DFT results

We ran PET-OMAD-S (machine-learned potential) on Al1 I3 P3 Pt4 Tl1 (P3m1) (remark: doubtful: the cell and its end members may not have kept one structure) and found that its mixing energy relative to Pt4Tl2P3I3 and Pt4Al2P3I3 in the P3m1 structure is 11.25 meV atom⁻¹.

Experimentally, the (10-10) surface of ZnO (P63mc) has an electron affinity of 4.6 eV (single crystal, (10-10) face, sputtered and annealed, extrapolated to time zero after annealing, ARUPS). When the (10-10) surface of B4 zinc(II) oxide (11.2 Å thick layer) is calculated with GGA-PBE, the electron affinity (EA) is 4.86 eV.

When the (001) surface of Fe2CoPd (Cmcm) (8.1 Å film) is calculated with optB88-vdW, the magnetic moment per atom is 1.97 μB per atom.

Measurements on bulk HgSe (F-43m) find a band gap of 0.0 eV (zero-gap material). We ran GGA-PBE on the (11-20) surface of wurtzite mercuric selenide (6.6 Å thick layer) and found that its computed direct gap E_g,dir is 1.023 eV.

We ran PBE+D3(BJ) on an isolated sheet of rhombohedral tungsten disulphide (1 ML) and found that its electron affinity (EA) is 3.77 eV.

Experiment gives SiO2 (amorphous) an ionisation energy of 9.4 eV. When the (100) surface of alpha-cristobalite silicon dioxide (12.6 Å thick layer) is calculated with GGA-PBEsol, the valence band maximum below the vacuum level is 6.87 eV.

We ran GGA-PBE on an O_N center (site 2 of 4) in Ge1 N4 Si2 (P2_1/m) (site fraction 1/16) and found that its substitution energy is 0.59 eV.

We ran DFT-LDA on Na2TaNbS6 (R3) (remark: doubtful: it includes the strain energy of another functional's geometry) and found that its formation enthalpy is -1.11 eV atom⁻¹.

When a neutral H_i center in bcc elemental iron (32-atom simulation cell) is calculated with r²SCAN+rVV10, the average DOS within approximately ±0.4 eV of the Fermi level is 0.660 states/eV per atom, the spin polarization P close to the Fermi level is -36.38 %, the net spin magnetic moment per cell is 80.91 μB and the highest spin moment of any atom is 2.608 μB.

We ran DFT-LDA on the (110) surface of Al2 Cu1 (Immm) (6.8 Å thick layer) (remark: doubtful: it includes the strain energy of another functional's geometry) and found that its surface formation energy is 0.97 J/m².

When Hg3 S2 Se3 Te1 Zn3 (P31m) is calculated with GGA-PBE, the Voigt–Reuss–Hill shear modulus is 18.38 GPa, the Young's modulus (Voigt–Reuss–Hill average) is 48.88 GPa, the largest normal-mode wavenumber at the simulation cell's Brillouin-zone center is 251.1 1/cm, the mixing energy relative to HgZnSeTe and HgZnSeS in the P3m1 structure is -5.294 meV atom⁻¹, the ν_H is 0.330 and the isotropic aggregate V_P is 3.368 km s⁻¹.

We ran PBE+D3(BJ) on a neutral Se_Bi center in Bi2 Se1 Te2 (R-3m) (35-atom simulation cell) and found that its mean radial shift ⟨Δr⟩ of the defect's first neighbours (negative if inward) is 0.034 Å and its displacement d_max of the most displaced host atom is 0.080 Å.

We ran r²SCAN on ordered Si0.5Ge0.5O2 (P2_1) and found that its separation of the closest pair of atoms is 1.601 Å.

We ran DFT-LDA on the (100) surface of SnGeO4 (Cmmm) (6.5 Å film) and found that its valence band maximum below the vacuum level is 8.56 eV.

Experiment gives W0.5Mo0.5S2 (alloy, P63/mmc) an optical gap of 1.87 eV (1 layer, reflectance contrast at room temperature). We ran DFT-LDA on an isolated sheet of ordered W0.5Mo0.5S2 (Pmmn) (N = 2 layers) and found that its computed band-gap energy is 1.18 eV.

We ran PET-OMAD-S (machine-learned potential) on a Nb_Ti center (site 2 of 3) in ordered Zr0.25Ti0.75Si (Pm) (site fraction 1/12) and found that its substitution energy is 0.26 eV.

When a Br_S center (4-fold site) in a sheet of Bi1 Ca1 F1 S2 (with 12.5% bromine) is calculated with WC (remark: doubtful), the work function is 5.29 eV.

Experiment gives bulk Au1 Sn2 (Pbca) a band gap of 0 eV (a metal, no gap). We ran rev-vdW-DF2 on the (001) surface of Au1 Sn2 (I4/mmm) (6.5 Å thick layer) and found that its computed band-gap energy is 0.00 eV.

We ran GGA-PBE on a neutral V_Pd center in Ca1 Pd2 Si2 (I4/mmm) (25-atom simulation cell) and found that its average DOS within approximately ±0.4 eV of the Fermi level is 0.505 states/eV per atom.

When TiSiO4 (titanium orthosilicate) (Cmmm) is calculated with GGA-PBEsol, the conduction-band effective mass is 0.81 m_0.

We ran GGA-PBE on the (11-20) surface of delta-tungsten mononitride (P-6m2) (7.2 Å thick layer) and found that its surface formation energy is 1.80 J/m².

We ran PET-MAD-S 1.6 (machine-learned potential) on CdZrS3 (R-3c) and found that its cell volume per atom is 22.4 Å³/atom.

When Sc2 Se2 Te1 (I-4m2) is calculated with SevenNet-0 (machine-learned potential), the formation enthalpy is -1.36 eV atom⁻¹.

We ran PW91 on an isolated sheet of Hf1 Pt1 S4 (remark: doubtful: it includes the strain energy of another functional's geometry) and found that its formation enthalpy is -0.98 eV atom⁻¹.